Simulation summary

Calculations on Nb4AuGaC2 (space group P-6m2) with optB88-vdW (remark: doubtful: it includes the strain energy of another functional's geometry) yield an enthalpy of formation of -0.51 eV/atom.
Calculations on tetragonal Ti2Ir3Al (space group #123) with BLYP (remark: doubtful: it includes the strain energy of another functional's geometry) yield an enthalpy of formation of -0.95 eV/atom.
With N12, we obtain for tetragonal CdSc2S4 (space group #111) an enthalpy of formation of -1.21 eV/atom.
With optB88-vdW, we obtain for rhombohedral Ta2ZrWC3 (space group #160) (remark: doubtful: it includes the strain energy of another functional's geometry) an enthalpy of formation of -0.56 eV/atom.
Calculations on Ca2ScSe3 (space group Immm) with LDA yield an enthalpy of formation of -1.96 eV/atom.
Calculations on triclinic WAlS3O (space group #2) with AM05 yield an enthalpy of formation of -0.83 eV/atom.
With HSE06, we obtain for TiMo3C2P2 (space group P3m1) an enthalpy of formation of -0.48 eV/atom.
Calculations on Ag4Sn (space group I4/m) with r2SCAN-L (remark: doubtful: it includes the strain energy of another functional's geometry) yield an enthalpy of formation of 0.03 eV/atom.
Calculations on trigonal SrYAu2Ga2 (space group #164) with HSE06 yield an enthalpy of formation of -0.79 eV/atom.
With r2SCAN+D3(BJ), we obtain for trigonal Ti6In2O (space group #164) an enthalpy of formation of -0.87 eV/atom.
With PET-OMat-S (machine-learned potential), we obtain for rhombohedral LaNi (space group #166) an enthalpy of formation of -0.28 eV/atom. As measured, LaNi (CrB type, Cmcm) has a formation enthalpy of -49.6 kJ/mol.
Calculations on In5P2AsN2 (space group R3m) with GGA-PBEsol yield an enthalpy of formation of 0.06 eV/atom.
With r²SCAN, we obtain for rhombohedral LiLaAg2 (space group #166) an enthalpy of formation of -0.23 eV/atom.
With r2SCAN+SOC, we obtain for LaInS2 (space group Pmma) an enthalpy of formation of -1.27 eV/atom.
Calculations on tetragonal MgMn4Se2Te3 (space group #119) with r²SCAN yield an enthalpy of formation of -0.80 eV/atom.
Calculations on tetragonal Hf2CuSn (space group #123) with LAK yield an enthalpy of formation of -0.08 eV/atom.
Calculations on hexagonal ScZr5 (space group #189) with WC (remark: doubtful: it includes the strain energy of another functional's geometry) yield an enthalpy of formation of -0.01 eV/atom.
Calculations on orthorhombic In3BP3Sb (space group #38) with TM yield an enthalpy of formation of 0.04 eV/atom.
With TM, we obtain for cubic Sr3GaO (space group #221) an enthalpy of formation of -1.27 eV/atom.
Calculations on Ti2PdSi2 (space group Immm) with HSE06 yield an enthalpy of formation of -0.82 eV/atom.
With RPA@r2SCAN, we obtain for L12 Pt3Sn (space group Pm-3m) an enthalpy of formation of -0.45 eV/atom. Measurements on Pt3Sn (Pm-3m) find a formation enthalpy of -200 kJ/mol, or -0.52 eV per atom (give or take 0.022, at 298 K, by direct calorimetry).
With GGA-PBEsol, we obtain for trigonal Cd6S5Te (space group #156) an enthalpy of formation of -0.58 eV/atom.
Calculations on rhombohedral CdInPSe (space group #160) with GGA-PBEsol yield an enthalpy of formation of -0.37 eV/atom.
With r2SCAN+rVV10, we obtain for cubic Ra2LaRuO6 (space group #225) (remark: not the ground state) an enthalpy of formation of -2.68 eV/atom.
Calculations on trigonal HgMgSe2 (space group #156) with r²SCAN yield an enthalpy of formation of -0.85 eV/atom.
With mBEEF, we obtain for tetragonal Y4ZnAl3 (space group #123) (remark: doubtful: it includes the strain energy of another functional's geometry) an enthalpy of formation of -0.45 eV/atom.
With WC, we obtain for CdHg3SSe3 (space group Pm) (remark: doubtful: it includes the strain energy of another functional's geometry) an enthalpy of formation of -0.30 eV/atom.
Calculations on Ti3N4 (space group Pnma) with PET-MAD-S 1.6+D3(BJ) (machine-learned potential) yield an enthalpy of formation of -1.68 eV/atom.
Calculations on monoclinic Ga3P2As (space group #12) with GGA-PBEsol yield an enthalpy of formation of -0.24 eV/atom.
With PET-MAD-S 1.6+D3(BJ) (machine-learned potential), we obtain for tetragonal Mg2PAt (space group #122) an enthalpy of formation of -0.78 eV/atom.
With revTPSS, we obtain for trigonal RbKZn2As2 (space group #164) an enthalpy of formation of -0.41 eV/atom.
With r²SCAN, we obtain for cubic Pd2LiSn (space group #225) an enthalpy of formation of -0.65 eV/atom.